Ba2La2CoTe2O12 (R-3): theory against experiment

Lattice constant a
- calculated, HSE: 5.712 Å
- calculated, r²SCAN: 5.711 Å
- measured: 5.693 Å (295 K, powder X-ray diffraction)

Net moment
- calculated, LDA+U: 0.158 μB/atom
- calculated, PBEsol+SOC: 0.158 μB/atom
- calculated, r2SCAN+U: 0 μB/atom
- calculated, r²SCAN: 0 μB/atom
- calculated, HSE: 0.158 μB/atom
- calculated, GGA-PBEsol: 0.158 μB/atom
- calculated, OFR2: 0.158 μB/atom
- calculated, r2SCAN+rVV10: 0.158 μB/atom
- calculated, B3PW91: 0.158 μB/atom
- measured: 0.1105 μB (saturation moment per atom, powder, in a saturating field, 1.3 K, pulsed-field magnetisation)

Lattice constant c
- calculated, HSE: 27.76 Å
- calculated, r²SCAN: 27.73 Å
- measured: 27.517 Å (5 K, powder neutron diffraction)
- measured: 27.585 Å (295 K, powder X-ray diffraction)